First-principles data

Al16Ni3Hf4 (P4/mmm) | r²SCAN | formation energy from the elements -0.4 eV/atom
ScMg3Ni4 (P4/mmm) | r²SCAN | formation energy from the elements -0.2 eV/atom
Ir5MoTi6 (Cmmm) | r²SCAN | formation energy from the elements -0.9 eV/atom
Ga4Pt2SrBa (Amm2) | r²SCAN | formation energy from the elements -0.8 eV/atom
RuCoS4 (P21/c) | r²SCAN | formation energy from the elements -0.6 eV/atom
Rb4N2Br3 (C2/c) | r2SCAN+rVV10 | formation energy from the elements -1.4 eV/atom
InZnMgBr5 (C2/c) | r2SCAN+rVV10 | formation energy from the elements -1.2 eV/atom
Cr5Y12C15 (P-62m) | r²SCAN | formation energy from the elements -0.4 eV/atom
InZnAg2Sr (Imm2) | r²SCAN | formation energy from the elements -0.3 eV/atom
LaAsTe (P4/nmm) | r2SCAN+rVV10 | formation energy from the elements -1.4 eV/atom
Rh3Ga5 (P-1) | r²SCAN | formation energy from the elements -0.6 eV/atom
La2NiSn4 (Amm2) | r²SCAN | formation energy from the elements -0.7 eV/atom
Zr2Ga (P63/mmc) | r²SCAN | formation energy from the elements -0.5 eV/atom [experiment: Zr2Ga (I4/mcm): formation enthalpy = -0.553 eV per atom (give or take 0.022, by direct synthesis calorimetry)]
CdHgCl4 (C2/m) | r2SCAN+rVV10 | formation energy from the elements -1.1 eV/atom
MgAg4P2 (R-3m) | r²SCAN | formation energy from the elements 0.0 eV/atom
Pu2ScRb3Te6 (C2/m) | r2SCAN+rVV10 | formation energy from the elements -1.5 eV/atom
AlRh2Si2 (P-3m1) | r²SCAN | formation energy from the elements -0.7 eV/atom
AuCuCaSi2 (I-4m2) | r²SCAN | formation energy from the elements -0.5 eV/atom
Ru3MgLa2Sr2O12 (P1) | r²SCAN | formation energy from the elements -2.5 eV/atom
TiCsF5 (Immm) | r²SCAN | formation energy from the elements -3.5 eV/atom
Sc8C3NS4 (R-3m) | r²SCAN | formation energy from the elements -1.7 eV/atom
Cu4Ce2LaSi4 (Immm) | r²SCAN | formation energy from the elements -0.6 eV/atom
Rh3Mg5 (I4/mmm) | r²SCAN | formation energy from the elements -0.4 eV/atom
C14H15BrO4S (P-1) | r2SCAN+rVV10 | formation energy from the elements -0.2 eV/atom
Au3Pt2Pd4 (C2/m) | r²SCAN | formation energy from the elements 0.0 eV/atom
IrZnIn2 (P63/mmc) | r²SCAN | formation energy from the elements -0.2 eV/atom
Ga2MgTe4 (R-3m) | r2SCAN+rVV10 | formation energy from the elements -0.5 eV/atom
ReSnO4Cl (Pmn21) | r2SCAN+rVV10 | formation energy from the elements -1.6 eV/atom
ZnAu2Sc (P4/mmm) | r²SCAN | formation energy from the elements -0.6 eV/atom
TiRh4 (I4/m) | r²SCAN | formation energy from the elements -0.5 eV/atom
C12H24CdCl6N4O2 (P-1) | r2SCAN+rVV10 | formation energy from the elements -0.5 eV/atom
HfMn4B2 (Cmmm) | r²SCAN | formation energy from the elements -0.3 eV/atom